Compound; Space group; Case; Functional; Remark; Result; lab value
WSiGe; Pmmn; superlattice with 2/2 periodicity; PBE; -; bulk modulus K 193 GPa; -
HfZr3C2N2; Cmmm; superlattice with 1/1 periodicity; r²SCAN; -; mean interatomic distance between carbon and its 6 nearest neighbouring atoms 2.316 Å; -
FeCoNi; P3m1; -; PBE; -; total magnetic moment per atom 1.6 μB/atom; Fe0.3333Co0.3333Ni0.3333 (alloy, Fm-3m): saturation moment per atom = 1.7 μB (5 K, SQUID magnetometry)
CuPt-ordered GaAlAs2; -; -; PET-OMAD-S+D3(BJ) (machine-learned potential); -; ΔHf -0.3 eV atom⁻¹; -
ZrSnS3Te; P21; 4 + 4 superlattice; PBE; -; CBM effective mass 1.02 m₀; -
MoTaSe4; P-6m2; -; PBE+D3(BJ); -; ΔHf -0.7 eV atom⁻¹; -
α-zirconium; -; -; PBEsol; -; ρλ along the c-axis 9.477 10⁻¹⁶ Ω m²; -
Zn4Se2TeS; Pm; superlattice with 2/2 periodicity; optB88-vdW; -; CBM effective mass 0.09 m₀; -
tin(IV) sulfide; -; sheet, parallel bilayer, S-on-S stacking; HSE06; -; conduction band minimum below the vacuum level 5.0 eV; -
In3AlAs4; Amm2; -; PBE; -; "ρ_calc 4.984 g/cm^3; average nearest-neighbor distance 2.580 Å; lattice parameter a 4.287 Å; unit-cell parameter b 8.587 Å; c-axis lattice parameter 12.15 Å; mean interatomic distance between arsenic and its 4 nearest neighbouring atoms 2.630 Å"; -
Hf2Br3Cl3; P-62m; -; PBE+D3(BJ); -; "ρ_calc 5.123 g/cm^3; lattice parameter a 6.598 Å; c-axis lattice parameter 6.045 Å; mean interatomic distance between hafnium and its 8 nearest neighbouring atoms 2.706 Å"; -
Sb2SeTe2; -; sheet, two layers, turned 180°, Te over Se; LDA; doubtful; conduction band minimum below the vacuum level 5.0 eV; -
manganese disulfide; -; sheet, bilayer, 180° twist, S on top of Mn; r²SCAN; doubtful; conduction band minimum below the vacuum level 5.6 eV; -
rubidium tin bromide; Pm-3m; -; LDA; -; ΔHf -1.4 eV atom⁻¹; -
AlInGa2As4; P-4m2; superlattice with 2/2 periodicity; PBEsol; -; "ρ_calc 5.013 g/cm^3; average nearest-neighbor distance 2.483 Å; lattice parameter a 4.081 Å; c-axis lattice parameter 23.11 Å; mean interatomic distance between indium and its 4 nearest neighbouring atoms 2.602 Å; mean interatomic distance between aluminum and its 4 nearest neighbouring atoms 2.469 Å"; -
NbW3; R-3m; -; r²SCAN; -; DOS near EF (about ±0.4 eV) 0.388 states/eV per atom; -